Simulation summary

Compound & Symmetry & System & Method & Remark & Result & experiment \\
\hline
ZnSc2S4 & Fd-3m & on the r2SCAN structure & r2SCANh & - & theoretical VBM–CBM gap 1.55 eV & optical gap = 2.1 eV (at 300 K, by optical measurement) \\
Li3Al2 & R-3m & - & LDA & - & ΔEf -0.22 eV atom⁻¹ & - \\
LiN3 & C2/m & - & LDA & - & shear modulus (isotropic average) 25.8 GPa; isotropic modulus of elasticity E 65.8 GPa; isotropic Poisson's ratio 0.275; second-order elastic constant C11 92.4 GPa; second-order elastic constant C12 26.8 GPa; second-order elastic constant C13 25.6 GPa & - \\
TiCoSn & F-43m & - & r²SCAN & - & spin contribution to the Ti magnetic moment 0.00 Bohr magnetons; spin contribution to the Co magnetic moment 1.03 Bohr magnetons & - \\
WOCl4 & I4 & - & r²SCAN & - & average volume per atom 25.2 Å³/atom & volume = 23.94 Å³/atom (diffraction) \\
antimonselite (Sb2Se3) & - & - & BLYP & it relaxed far from the starting structure & unit-cell edge length a 19.690 Å; b 4.136 Å; lattice parameter c 11.587 Å & a = 11.741, b = 3.962, c = 11.585 Å (orthorhombic, 40 K, Pnma setting, powder XRD, on the paper's own axes) \\
antifluorite K2Se & Fm-3m & r2SCAN+rVV10 optimized structure & G0W0@HSE06 & - & theoretical VBM–CBM gap 4.35 eV & - \\
m-LaVO4 & - & - & r2SCAN+D4 & - & average volume per atom 13.8 Å³/atom & volume = 13.90 Å³/atom (293 K, diffraction) \\
Ta2NiS5 & Cmcm & - & PBE & - & average volume per atom 22.1 Å³/atom & - \\
Gd(NO3)(OH)2 & P21 & - & vdW-DF-cx & - & ΔEf -1.58 eV atom⁻¹ & - \\
Ag6Mo10O33 & P-1 & - & r2SCANh & - & ε_inf 4.52 & - \\
α-MnSO4 & - & - & revPBE+D3 & D3 may have made this false & ΔEf -1.43 eV atom⁻¹ & formation enthalpy = -1064 kJ/mol, or -1.838 eV/atom (298 K) \\
BaCuB2O5 & C2 & - & PBEsol & - & ε(0) 9.3 & static permittivity = 7.3 (ceramic, microwave frequency) \\
TiBr4 & Pa-3 & - & vdW-DF-cx & - & unit-cell edge length a 11.252 Å & a = 11.258 Å (cubic, X-ray diffraction) \\
VOCl & Pmmn & - & HSE06+D3 & in its own antiferromagnetic order & total magnetic moment per atom 0.00 Bohr magnetons per atom & - \\
cubic NaClO3 & - & - & r2SCAN+D4 & - & second-order elastic constant C33 62.3 GPa; second-order elastic constant C44 13.3 GPa; second-order elastic constant C66 13.3 GPa & C44 = 11.6 GPa (cubic, single crystal, 298 K) \\
KDP-type NH6AsO4 & - & - & HSE06+D3 & - & unit-cell edge length a 7.508 Å; lattice parameter c 7.863 Å & a = 7.694 Å (298 K) \\
antifluorite K2S & - & - & HSE06+D3 & - & ΔEf -1.26 eV atom⁻¹ & formation enthalpy = -376 kJ/mol, or -1.3 eV/atom (298 K) \\
galena (PbS) & Fm-3m & - & PBE+D3 & - & average volume per atom 26.1 Å³/atom & volume = 26.06 Å³/atom (250 K, diffraction) \\
scheelite LiYF4 & - & - & revPBE+D3 & - & second-order elastic constant C33 151 GPa; second-order elastic constant C44 36.6 GPa; second-order elastic constant C66 23.2 GPa & C33 = 156 GPa (ultrasonic), C44 = 40.9 GPa (tetragonal, single crystal, 298 K), C66 = 17.7 GPa (ultrasonic) \\
hauerite (MnS2) & Pa-3 & - & revPBE & - & average volume per atom 18.8 Å³/atom & volume = 18.76 Å³/atom (diffraction) \\
Tl-2212 (Tl2Ba2CaCu2O8) & - & - & PBEsol & - & spin contribution to the Cu magnetic moment 0.00 Bohr magnetons & - \\
Nb2CAs MAX phase & - & - & HSEsol & - & Debye temperature TD 590 K & Debye temperature = 520 K (211 MAX phase, calorimetric) \\
K3Nb2AsSe11 & Cc & - & r2SCANh & - & ΔEf -0.88 eV atom⁻¹ & - \\